Calculated properties

When 2H-tin disulfide (No. 164) (strained +0.75% in shear between [1-100] and [0001]) is calculated with r2SCAN+D3(BJ), the lowest zone-center optical phonon frequency (negative if imaginary) is 208.3 cm^-1, the average κ$_{L}$ at 300 K is 11.57 W/m·K, the in-plane (⊥ c) lattice thermal conductivity at 300 K is 16.27 W/m·K and the directionally averaged lattice thermal conductivity at 300 K without isotope scattering is 11.82 W/m·K. When SnS2 (P-3m1) is measured, the thermal conductivity is 3.45 W/(m K) (nanostructure, 16 nm, in the basal plane, 295 K, microfabricated thermoelectric measurement platform).
When Hf$_{3}$Zn$_{2}$In (No. 123) (under uniaxial strain of +1% in the [001] direction) is calculated with DFT-r2SCAN, the lowest zone-center optical phonon frequency (negative if imaginary) is 62.81 cm^-1.
We ran DFT-r2SCAN on NiAlAs (No. 216) (in the unit cell of NiAlP) and found that its lowest zone-center optical phonon frequency (negative if imaginary) is 256.3 cm^-1.
We ran rVV10 on Sn$_{2}$As$_{2}$STe$_{4}$ (No. 164) and found that its lowest zone-center optical phonon frequency (negative if imaginary) is -47.69 cm^-1.
When MgPb2SnSe4 (C2/m) (at 1 GPa) is calculated with DFT-HSE06, the lowest zone-center optical phonon frequency (negative if imaginary) is 48.23 cm^-1.
We ran DFT-PBEsol on Ca$_{3}$AsF$_{3}$ (No. 11) and found that its lowest zone-center optical phonon frequency (negative if imaginary) is -100.4 cm^-1.
We ran DFT-PBEsol on ScGaAl$_{2}$N$_{4}$ (No. 65) and found that its lowest zone-center optical phonon frequency (negative if imaginary) is 177.3 cm^-1.
We ran SevenNet-l3i5+D3(BJ) (machine-learned potential) on Be$_{4}$ZnS$_{5}$ (No. 160) and found that its lowest zone-center optical phonon frequency (negative if imaginary) is 68.23 cm^-1.
We ran DFT (LDA) on Sr$_{2}$SnI$_{6}$ (No. 12) (biaxial ε$_{∥}$ = +1.5%, (001) plane) and found that its lowest zone-center optical phonon frequency (negative if imaginary) is 11.25 cm^-1.
We ran rVV10 on GaAlS$_{2}$Se (No. 8) (biaxial ε$_{∥}$ = -0.5%, (100) plane) and found that its lowest zone-center optical phonon frequency (negative if imaginary) is 87.61 cm^-1.
When Be2SnGeAs4 (I-4) (+1% biaxial strain in the (001) plane) is calculated with PET-OMat-S (machine-learned potential), the lowest zone-center optical phonon frequency (negative if imaginary) is 85.86 cm^-1.
We ran DFT-PBEsol on Zn4SSeTe2 (Cm) and found that its lowest zone-center optical phonon frequency (negative if imaginary) is 46.72 cm^-1.
We ran PET-MAD-S 1.6 (machine-learned potential) on SrGa$_{2}$SiN$_{4}$ (No. 121) and found that its lowest zone-center optical phonon frequency (negative if imaginary) is 178.1 cm^-1, its average κ$_{L}$ at 300 K is 16.11 W/m·K, its in-plane (⊥ c) lattice thermal conductivity at 300 K is 18.56 W/m·K, its c-axis lattice thermal conductivity at 300 K is 11.21 W/m·K and its directionally averaged lattice thermal conductivity at 300 K without isotope scattering is 16.33 W/m·K.
When GdVO4 (P4/nbm) is calculated with DFT-r2SCAN, the lowest zone-center optical phonon frequency (negative if imaginary) is 104.2 cm^-1.
We ran DFT-r2SCAN on Mg$_{2}$Cd$_{3}$S$_{3}$Se$_{2}$ (No. 160) (biaxial ε$_{∥}$ = -3%, (0001) plane) and found that its lowest zone-center optical phonon frequency (negative if imaginary) is 24.06 cm^-1.
We ran PET-MAD-S 1.6+D3(BJ) (machine-learned potential) on ordered Cd$_{0.625}$Hg$_{0.375}$S (No. 156) (under biaxial strain of -3% in the (0001) plane, other dimensions fixed) and found that its lowest zone-center optical phonon frequency (negative if imaginary) is 10.94 cm^-1.
When aluminum nitride (AlN) (No. 136) (under an applied pressure of 12 GPa) is calculated with DFT-PBEsol, the lowest zone-center optical phonon frequency (negative if imaginary) is 122.2 cm^-1, the average κ$_{L}$ at 300 K is 238.9 W/m·K, the in-plane (⊥ c) lattice thermal conductivity at 300 K is 206.2 W/m·K, the c-axis lattice thermal conductivity at 300 K is 304.1 W/m·K and the directionally averaged lattice thermal conductivity at 300 K without isotope scattering is 239.2 W/m·K. Experimentally, AlN (P63mc) at ambient pressure has a thermal conductivity of 260 W/(m K) (substrate ceramic) and a thermal conductivity of 180 W/(m K) (ceramic, sintered). Experimentally, AlN (hexagonal, P63mc) at ambient pressure has a thermal conductivity of 285 W/(m K).
When SnHg3Se2Te2 (Fmm2) is calculated with DFT-HSE06, the lowest zone-center optical phonon frequency (negative if imaginary) is 27.45 cm^-1.
When Mg$_{2}$H$_{2}$O$_{3}$ (No. 164) is calculated with HSE06+D3, the lowest zone-center optical phonon frequency (negative if imaginary) is 150.3 cm^-1.
When Ba$_{2}$WO$_{5}$ (No. 62) (under uniaxial strain of +3.6% in the [100] direction) is calculated with DFT-r2SCAN, the lowest zone-center optical phonon frequency (negative if imaginary) is -63.59 cm^-1, the ⟨ε$_{∞}$⟩ is 4.149 and the mean long-wavelength refractive index is 2.037.
When SrSn$_{2}$N$_{2}$ (No. 166) is calculated with SevenNet-l3i5+D3(BJ) (machine-learned potential) (remark: doubtful: it relaxed to a cell whose proportions differ from the given one's by over 8%), the lowest zone-center optical phonon frequency (negative if imaginary) is 57.72 cm^-1.
We ran PET-OMat-S (machine-learned potential) on PbSi$_{4}$GeC$_{4}$ (No. 8) and found that its lowest zone-center optical phonon frequency (negative if imaginary) is 89.56 cm^-1.
We ran r2SCAN+D4 on SiC2N4 (Pn-3m) (at 4 GPa) and found that its lowest zone-center optical phonon frequency (negative if imaginary) is -167.2 cm^-1, its ⟨ε$_{∞}$⟩ is 2.486, its mean long-wavelength refractive index is 1.577 and its n$_{e}$ − n$_{o}$ is 0.000.
We ran DFT-r2SCAN on Ga$_{5}$NP$_{4}$ (No. 82) and found that its lowest zone-center optical phonon frequency (negative if imaginary) is 122.4 cm^-1, its average κ$_{L}$ at 300 K is 74.86 W/m·K, its in-plane (⊥ c) lattice thermal conductivity at 300 K is 74.22 W/m·K, its c-axis lattice thermal conductivity at 300 K is 76.15 W/m·K and its directionally averaged lattice thermal conductivity at 300 K without isotope scattering is 79.32 W/m·K.